DFT results

Compound, Space group, Case, Theory, Remark, Mean atomic volume [Å³/atom], measured
Zr7Mo, P4/mmm, -, MS0, -, 22.1, -
AlGaSTeSe, P1, -1.5% equibiaxial strain in (100), DFT-r2SCAN, -, 26.2, -
PdCaPO6, P312, -3.6% equibiaxial strain in (0001), TM, -, 11.1, -
Ru3WZr2Si3, Amm2, +3% equibiaxial strain in (001), DFT-r2SCAN, -, 15.7, -
RhCo3Ni2Pt6, I4/mmm, -, HISS, doubtful: the cell isn't fully relaxed, 14.1, -
AlBAs2, R3m, -, PET-MAD-S 1.6 (machine-learned potential), -, 18.2, -
hexagonal LiO, P6_3/mmc, relaxed from P63/mmc, DFT-PBEsol, -, 8.0, volume 8.47 Å³/atom (diffraction)
Ir4Mn, C2/m, at 8 GPa, CHGNet 0.3.0 (machine-learned potential), -, 13.6, -
Sr2Pt3AuGa4, P-4m2, +2% biaxial strain in the (001) plane, DFT-r2SCAN, -, 20.4, -
BiFeO3, R-3c, -, DFT-r2SCAN, -, 12.0, "BiFeO3 (R3c): volume 12.47 Å³/atom (295 K, diffraction)"
Pd7Ta, Fm-3m, -, DFT-r2SCAN, -, 15.1, -
hexagonal close-packed Li, -, -, DFT (LDA), -, 18.9, "volume 21.34 Å³/atom (78 K, diffraction)"
MgBeZn2Se4, I-42m, -, DFT-PBEsol, -, 21.7, -
C5H8BrIN2OTe, P-1, -, rVV10, -, 13.8, -
Cu9FeTi2, P4/mmm, -, EAM (force field), -, 12.8, -
Ca2ScAgS4, P2/m, -, MACE-MPA-0 (machine-learned potential), -, 21.3, -
TiFeCoAl, F-43m, -, DFT-PBEsol, -, 11.8, -
GeSi8C, R3m, -, PET-MAD-S 1.6 (machine-learned potential), -, 18.4, -
HgMg4S5, I-4, -, DFT-r2SCAN, -, 23.2, -
ScSr2O3F, P4/nmm, -, WC, -, 14.9, -
HfBa2Se4, P2_1/m, -, DFT-r2SCAN, -, 33.8, -
Ga3Ir7, C2/m, -, MACE-MPA-0 (machine-learned potential), -, 14.6, -
NiAs-type PtSb, -, -, PET-OMat-S (machine-learned potential), -, 21.4, volume 20.20 Å³/atom (diffraction)
C6H4ClNO, P2_1, +2% equibiaxial strain in (100), rVV10, -, 11.7, -